Calculated properties

[r²SCAN+rVV10] Cs6SbTe5O11F7 (P-1): volume = 21.4 Å³ per atom
[r2SCAN] NaGaTe2 (I-42d, #122): volume = 33.9 Å³ per atom
[r2SCAN] rosiaite-type CoGeTeO6: volume = 10.7 Å³ per atom
[r2SCAN] Ti2Sn2N (P-3m1): volume = 18.1 Å³ per atom
[r²SCAN+rVV10] Sr3AlN3 (P6_3/m, #176): volume = 19.0 Å³ per atom
[r2SCAN] Sr2ScV2O9 (P2_1/m, #11): volume = 13.9 Å³ per atom
[r²SCAN+rVV10] KNaNb2Te4 (P-3m1, #164): volume = 26.5 Å³ per atom
[r²SCAN+rVV10] BaSc4Nb2Te4 (P4/mmm, #123): volume = 27.4 Å³ per atom
[r2SCAN] V2RuAu (P4/nmm, #129): volume = 14.6 Å³ per atom
[r2SCAN] Fe3PtB2 (P-1): volume = 10.2 Å³ per atom
[r2SCAN] LaNi6Ge4 (P-6m2, #187): volume = 14.0 Å³ per atom
[r2SCAN] Sc2TlB3 (P-3m1): volume = 13.5 Å³ per atom
[r2SCAN] AgZr3Te6 (P-31m): volume = 30.0 Å³ per atom
[r2SCAN] Ta12Sn6N5 (C2/m, #12), no spin: volume = 16.7 Å³ per atom
[r2SCAN] Pd37Se30 (Pm-3m, #221): volume = 18.5 Å³ per atom
[HSE06] MgZnGaBr7 (Cc, #9): volume = 34.4 Å³ per atom
[r2SCAN] Ag3(SO4)4 (P-1): volume = 14.2 Å³ per atom
[r²SCAN+rVV10] Ba2GeSi (Amm2): volume = 31.7 Å³ per atom
[r2SCAN] RbHfAsSe (P4/nmm): volume = 32.4 Å³ per atom
[PBEsol] Ti2ReNi2Ga (P-3m1, #164): volume = 13.2 Å³ per atom
[r2SCAN] Ni2GaGe3 (R3m): volume = 15.0 Å³ per atom
[r²SCANh] Mg7Be8InS16 (P2, #3): volume = 18.3 Å³ per atom
[r2SCAN] Zr6RuSb2 (I4/mmm, #139): volume = 22.8 Å³ per atom
[r2SCAN] Co2MnSn (Fm-3m): volume = 13.2 Å³ per atom [experimental value: volume 13.57 Å³/atom (diffraction)]
[HSE06] zincblende MnSe (F-43m, #216): volume = 25.8 Å³ per atom [experimental value: volume 24.64 Å³/atom (diffraction)]
[r2SCAN] RbB3O5 (P2_12_12_1, #19): volume = 12.5 Å³ per atom [experimental value: volume 12.75 Å³/atom (diffraction)]
[r2SCAN] Ba2RuGe3 (P-62m): volume = 28.7 Å³ per atom
[r2SCAN] BaScO2 (P4/nmm, #129): volume = 17.6 Å³ per atom
[r²SCAN+rVV10] Lu2HgSe2S2 (C2/m, #12): volume = 25.5 Å³ per atom
[r2SCAN] Ti2InBi (P4/nmm, #129): volume = 24.5 Å³ per atom
[r2SCAN] BiRhO3 (I4/m): volume = 14.4 Å³ per atom
[r²SCAN+rVV10] Ta4AsSe (Pmma, #51): volume = 18.2 Å³ per atom